Simulation summary

Compound & Space group & System & Functional & Remark & Result & expt. \\
\hline
monazite-type BiAsO$_4$ & - & - & r2SCAN+rVV10 & - & volume 13 Å³/atom & volume = 13.35 Å³/atom (diffraction) \\
orthorhombic Sc$_2$TaCo$_3$ & Cmmm & - & r2SCAN+rVV10, from the Fermi surface & - & average Drude plasma frequency 3.66 eV & - \\
orthorhombic Li$_4$SrGa & Pmma & - & DFT (r2SCAN) & the magnetic order is undecided & maximum local magnetic moment 0.08 Bohr magnetons; net magnetization 0.03 T; spin polarization ratio at the Fermi energy (absolute value) 14 % & - \\
tetragonal RbPb$_2$Sn$_2$ & I4/mmm & - & r2SCAN+rVV10 & with spin-orbit coupling & energy relative to competing phases 48 meV/atom & - \\
GdZnIn2 & C2/m & - & DFT (r2SCAN) & the magnetic order is undecided & net spin moment 0.0 μB per atom & - \\
Cu2CdSiSe3S & Cm & - & Boltzmann equation in r2SCAN & - & fraction of the phonon thermal conductivity carried by interband tunneling at 300 K (r2SCAN BTE) 3.17 %; max/min LTC anisotropy at 300 K (DFT-r2SCAN + BTE) 1.20; worst-direction phonon thermal conductivity k$_{ph}$ at 300 K (Boltzmann transport, r2SCAN) 2.94 W/(m·K); r2SCAN BTE mode-averaged phonon linewidth normalized by frequency at 300 K 3.48 %; lattice thermal conductivity (κ$_{xx}$ + κ$_{yy}$ + κ$_{zz}$)/3 at 300 K (r2SCAN, BTE) 3.27 W/(m·K) & - \\
hexagonal Cu$_5$In & P$\bar{6}$2m & (11$\bar{2}$1) surface plane & DFT (r2SCAN) & - & surface energy 1.3 J m⁻² & - \\
triclinic BaIrO$_4$ & P$\bar{1}$ & - & DFT (r2SCAN) & the magnetic order is undecided & maximum local magnetic moment 0.32 Bohr magnetons; net magnetization 0.00 T; magnetic energy difference ΔE = E$_{other}$ − E$_{FM}$ (lowest-energy other order) -1 meV per magnetic atom & - \\
orthorhombic HfBi & Cmcm & (041) surface plane & DFT (r2SCAN) & - & work function 4.1 eV & - \\
tetragonal TaAu$_3$ & I4/mmm & - & G0W0 from r2SCAN & - & G0W0 electron lifetime at 2 eV 4.0 fs; G0W0 electron inelastic scattering length at 2 eV 2.1 nm; G0W0 electron inelastic scattering length at 5 eV 1.1 nm; G0W0 hole lifetime at 2 eV 7.3 fs; hole IMFP at 2 eV (G0W0) 5.3 nm & - \\
hexagonal LaRhSn & P$\bar{6}$2m & - & r2SCAN+rVV10 & - & ρ$_{calc}$ 8.78 g/cm3; energy relative to competing phases -63 meV/atom; cohesive energy E$_c$ 5.46 eV per atom; DOS(E$_F$) 0.81 per eV per atom & - \\
CrSi2-type TaGe$_2$ & - & - & r2SCAN+rVV10 & - & formation energy from the elements -0.2 eV per atom & - \\
orthorhombic CaNb$_2$O$_4$ & Pbcm & - & hybrid DFT (HSE06) & - & calculated min. direct gap 2.35 eV; calculated electronic band gap E$_g$ with SOC included 2.08 eV & - \\
PbSb2O6-type CaSb$_2$O$_6$ & - & gap: G0W0, wavelength: 193, period: 100, width: 30, height: 150 & Meep, on r2SCAN+rVV10 with the gap of G0W0 from r2SCAN & - & polarization extinction ratio (PER) of the wire grid at 193 nm 3.0 dB; wire grid polarizer transmission (193 nm) 81 % & - \\
triclinic PdTeI$_2$ & P$\bar{1}$ & (111) surface plane & r2SCAN+rVV10 & - & surface energy 0.2 J m⁻² & - \\
cubic ordered Mg$_{0.125}$Cd$_{0.875}$Te & F$\bar{4}$3m & - & DFT (r2SCAN) & - & r2SCAN-calculated ε$_{inf}$ 7.08 & - \\
tetragonal ordered Hf$_{0.5}$Zr$_{0.5}$N & P4/mmm & - & the Boltzmann equation for a metal (on r2SCAN's electron-phonon coupling, with PBEsol's spin-orbit correction) & - & conduction-electron mean free path at 300 K calculated with r2SCAN plus any correction for spin-orbit interaction 4.6 nm; phonon-limited electrical resistivity at 300 K 15.20 uOhm cm; electrical resistivity of a square nanowire 8 nm wide at 300 K (r2SCAN, with any SOC correction) 21.5 uOhm cm; Drude relaxation time at 300 K (r2SCAN, with any spin-orbit correction) 4.0 fs; resistivity anisotropy ρ$_{max}$/ρ$_{min}$ (r2SCAN, with any spin-orbit correction) 1.00; phonon-limited resistivity at 300 K along the most conductive direction (r2SCAN, with any spin-orbit correction) 15.16 uOhm cm & - \\
monoclinic BaIn$_3$Sn$_2$ & C2/m & - & r2SCAN+rVV10 & - & volume 30 Å³/atom & - \\
rhombohedral ordered Hg$_{0.2}$Cd$_{0.8}$S & R3m & - & Boltzmann equation in r2SCAN+rVV10 & - & fraction of the phonon thermal conductivity carried by interband tunneling at 300 K (r2SCAN BTE) 7.32 %; max/min LTC anisotropy at 300 K (DFT-r2SCAN + BTE) 3.14; worst-direction phonon thermal conductivity k$_{ph}$ at 300 K (Boltzmann transport, r2SCAN) 0.73 W/(m·K); r2SCAN BTE mode-averaged phonon linewidth normalized by frequency at 300 K 4.23 %; lattice thermal conductivity (κ$_{xx}$ + κ$_{yy}$ + κ$_{zz}$)/3 at 300 K (r2SCAN, BTE) 1.78 W/(m·K) & - \\
hexagonal GdCdSn & P$\bar{6}$2m & (11$\bar{2}$1) surface plane & DFT (r2SCAN) & - & surface energy 0.7 J m⁻² & - \\
trigonal Mg$_3$As$_2$ & - & - & Boltzmann equation in r2SCAN & - & fraction of the phonon thermal conductivity carried by interband tunneling at 300 K (r2SCAN BTE) 10.61 %; max/min LTC anisotropy at 300 K (DFT-r2SCAN + BTE) 1.13; worst-direction phonon thermal conductivity k$_{ph}$ at 300 K (Boltzmann transport, r2SCAN) 1.89 W/(m·K); r2SCAN BTE mode-averaged phonon linewidth normalized by frequency at 300 K 4.69 %; lattice thermal conductivity (κ$_{xx}$ + κ$_{yy}$ + κ$_{zz}$)/3 at 300 K (r2SCAN, BTE) 1.97 W/(m·K); r2SCAN orientationally averaged lattice thermal conductivity κ$_{lat}$ for 20 nm grains at 300 K 1.26 W/(m·K) & - \\
Ta2Be3Zn & R-3m & spin-orbit: if heavy & derived from Eliashberg theory (on r2SCAN's linear response, with PBEsol's spin-orbit correction) & - & B$_c$(0 K) 0 mT & - \\
tetragonal Ca$_{11}$(CN$_2$)$_2$N$_6$ & P4$_2$/mnm & - & TASK & - & calculated band gap E$_g$ 2.1 eV & - \\
SmOCl & P4/nmm & - & DFT (r2SCAN) & - & K$_0$ 86 GPa & - \\